At the PBE level, ZrSiO4 (Cmmm) (on the lattice of GeSiO4) (remark: without LO-TO splitting) shows a top zone-centre optical mode of 1039 cm⁻¹. In experiments on unstrained ZrSiO4 (zircon, tetragonal, I41/amd), the highest zone-centre phonon is 1008 cm⁻¹ (Raman spectroscopy).